Calculated properties

Fe₄OS₃ (P4mm) by hybrid DFT (HSE06) → computed band gap 1.32 eV
calcium titanium nitride CaTiN₂ (P4/nmm) by DFT (r2SCAN) → computed band gap 1.18 eV
PbFCl-type BaIF by DFT (PBE) → computed band gap 4.06 eV
Li2InGaTe4 (I-42m) by HSEsol → computed band gap 1.60 eV
TeO₂ (P3̄) by hybrid DFT (HSE06) → computed band gap 1.48 eV [expt.: TeO2 (α, P41212): optical gap 3.75 eV]
Gd₄Mg₂Cu₃ intermetallic (Cmmm) by DFT (r2SCAN) → computed band gap 0.00 eV
potassium lithium rhodium chloride K₂LiRhCl₆ (Fm3̄m) by an optimally tuned hybrid with spin-orbit coupling → computed band gap 4.76 eV
Rb₂K₂O(O₂) (C2/m) by GW (G0W0@HSE06) → computed band gap 4.09 eV
K3Bi2Br9 (P1) by hybrid DFT (HSE06) → computed band gap 4.01 eV
Nb₂SnC MAX phase by r2SCAN+rVV10 → computed band gap 0.00 eV [expt.: band gap 0 eV (a metal, no gap)]
Fe5NiAs6 (Cm) by DFT (r2SCAN) → computed band gap 0.00 eV
indium aluminum phosphide InAlP₂ (Pmc2₁) by hybrid DFT (HSE06) → computed band gap 2.19 eV [expt.: Al0.5In0.5P (alloy, F-43m): smallest direct gap 2.69 eV (film, 5 K)]